DFT results

[r2SCAN] orthorhombic calcium niobium nitride Ca3NbN3 (Cmcm, No. 63): atomic volume = 17.1 A^3/atom
[r2SCAN] Pt2Ni3TiAl6 (Amm2): atomic volume = 13.4 A^3/atom
[GFN1-xTB (tight binding)] triclinic C1 Hf1 N2 Ti3 (P1, No. 1), -2.4% uniaxial strain along [100]: atomic volume = 11.0 A^3/atom
[r2SCAN+D3(BJ)-ATM] monoclinic C6H6O4 (P2_1, No. 4), at 4 GPa: atomic volume = 7.8 A^3/atom [observed: C6H6O4 (P21) at ambient pressure: volume = 9.73 Å³/atom (173 K, diffraction)]
[r2SCAN] rhombohedral Fe-Co-Ni compound Fe2Co3Ni2 (R3m, No. 160): atomic volume = 11.0 A^3/atom
[PBEsol] hexagonal lithium sulphide (Li2S) (P6_3/mmc, No. 194): atomic volume = 15.3 A^3/atom [observed: Li2S (Fm-3m): volume = 15.62 Å³/atom (diffraction)]
[EAM (force field)] monoclinic Ag-Cu-Au compound Ag2CuAu9 (C2/m, No. 12): atomic volume = 16.5 A^3/atom
[r2SCAN] Ca3Hf2S7 (I4/mmm): atomic volume = 24.0 A^3/atom
[r2SCAN+rVV10] trigonal molybdenum tin sulfide Mo2SnS6 (P-3m1, No. 164): atomic volume = 19.5 A^3/atom
[r2SCAN] Ba2FePbO6 (Fm-3m) (remark: not the ground state): atomic volume = 13.9 A^3/atom
[r2SCAN] orthorhombic ordered MgSb0.5P1.5 (Cmc2_1, No. 36): atomic volume = 24.9 A^3/atom
[PET-OMAD-S (machine-learned potential)] anti-rutile dititanium nitride, +1.2% biaxial strain in the (100) plane: atomic volume = 12.2 A^3/atom [observed: unstrained Ti2N (P42/mnm): volume = 12.37 Å³/atom (diffraction)]
[LDA] cubic Ni-Rh-Pd-Ga compound NiRhPdGa (F-43m, No. 216): atomic volume = 12.7 A^3/atom
[MACE-MPA-0 (machine-learned potential)] trigonal tantalum tungsten niobium carbide TaWNbC3 (P3m1, No. 156): atomic volume = 11.0 A^3/atom
[r2SCAN] Co3Au3Ag2 (Pm): atomic volume = 15.6 A^3/atom
[r2SCAN] trigonal Ta-Ru-Co compound Ta2Ru7Co (P3m1, No. 156): atomic volume = 14.2 A^3/atom